MACE-MPA-0 (machine-learned potential) run on GaInAl4P4As2 [Cm, no. 8] finished: ΔEf = -0.48 eV atom⁻¹
PBEsol run on Ca2Ni4ZnP3 [P-4m2], neutral Ca vacancy, 30-atom cell, from the pure elements finished: formation energy E_f = 3.45 eV
r2SCAN run on W2TaTi [F-43m, no. 216], (110) slab, 9.0 Å slab finished: workfunction = 4.76 eV
r2SCAN run on Zn3Ni2Rh [P4/mmm, no. 123] finished: a-axis length = 2.923 Å, unit-cell edge length c = 8.533 Å
PBEsol run on Hf4Ru5Sn [P4/mmm] finished: average DOS within approximately ±0.2 eV of the Fermi level = 0.227 states/eV per atom, polycrystalline shear modulus in the Voigt-Reuss-Hill approximation = 105.0 GPa, Hill Young's modulus EH = 270.6 GPa, elastic stiffness constant C11 = 383.2 GPa, elastic stiffness constant C12 = 130.0 GPa, elastic stiffness constant C13 = 123.7 GPa
PBEsol run on Ga5AlSb6 [Pm], neutral Al-on-Ga antisite (site 4 of 5), 24-atom cell, from the pure elements finished: formation energy E_f = 0.01 eV
r2SCAN run on SnAg7 [Fm-3m, no. 225], neutral Ag on the Sn site (AgSn), 32-atom host supercell, Ag-rich regime finished: formation energy E_f = 0.03 eV
PBEsol run on Al3Ga2In2As7 [Cm, no. 8], substitutional Mg on the Al site (MgAl) (site 3 of 3), 1 out of 9 finished: substitutional energy = 0.55 eV
r2SCAN run on Mn3Ag4Te8 [R-3m, no. 166], substitutional Bi on the Mn site (BiMn), 1 out of 6 finished: a-axis length = 8.290 Å, unit-cell edge length c = 21.21 Å, mean dopant-site bond length (CN = 6) = 3.080 Å, lattice volume change on a per-atom basis = 4.144 %
rev-vdW-DF2 run on In4Se3S [P1] finished: ΔEf = -0.51 eV atom⁻¹
TM run on HfPt3Pd4 [Immm], (010) surface, 6.0 Å film finished: average DOS within approximately ±0.2 eV of the Fermi level = 0.990 states/eV per atom
r2SCAN run on wurtzite InAs [P63mc], Bi substituting for In, 1 in 18 (remark: doubtful) finished: substitutional energy = 1.62 eV
PBEsol+D3 run on Al3PO7 [R3m, no. 160], neutral missing O atom (VO) (4-fold site), pure-element reservoirs, 33-atom supercell (remark: doubtful: it includes the strain energy of another functional's geometry) finished: formation energy E_f = 5.37 eV
HSE06 run on copper germanium sulfide [Imm2, no. 44], (100) slab, 5.6 Å slab finished: calculated energy band gap = 0.64 eV [lab value: bulk Cu2GeS3 (Cc): band gap 1.59 eV (exciton photoluminescence)]
r2SCAN run on CsCl-type TbMg, (110) slab, 8.0 Å slab finished: magnetization M = 3.45 μ_B/atom
PBEsol run on Ba3ZnHgP4 [Cm] finished: ΔEf = -0.81 eV atom⁻¹
HISS run on ZrS2Br2, neutral S vacancy (site 2 of 2) in a sheet, 30-atom cell (remark: doubtful) finished: valence band maximum below the vacuum level = 7.16 eV
PBEsol run on AlLa2Mg [Fm-3m, no. 225], (110) slab, 5.4 Å slab finished: γ_surf = 0.94 J m⁻²
HISS run on Mo4W3Ta [Immm, no. 71], (010) slab, 4.5 Å slab finished: calculated energy band gap = 0.00 eV
HISS run on AgCaGe2 [P2_1/m, no. 11], (010) slab, 8.5 Å slab finished: average DOS within approximately ±0.2 eV of the Fermi level = 0.388 states/eV per atom
v2-sregTM run on AlCuTi6 [P-6m2, no. 187], neutral Al on the Ti site (AlTi) (site 1 of 2), supercell of 24 atoms finished: average DOS within approximately ±0.4 eV of the Fermi level = 1.250 states/eV per atom
r2SCAN run on PdMoSe4 [P2_1/c, no. 14] (remark: doubtful: a missing or small moment may come from starting with too little spin, or none) finished: average DOS within approximately ±0.4 eV of the Fermi level = 0.569 states/eV per atom
r2SCAN run on Mo2TaCN2 [P-6m2, no. 187], (11-20) slab, 8.7 Å slab finished: workfunction = 4.49 eV
OFR2 run on MgIn2O4 [Imma], Ge substituting for In (6-fold site), 1 in 8 finished: calculated largest gap near EF = 1.343 eV, calculated electronic gap between occupied and empty levels = 0.000 eV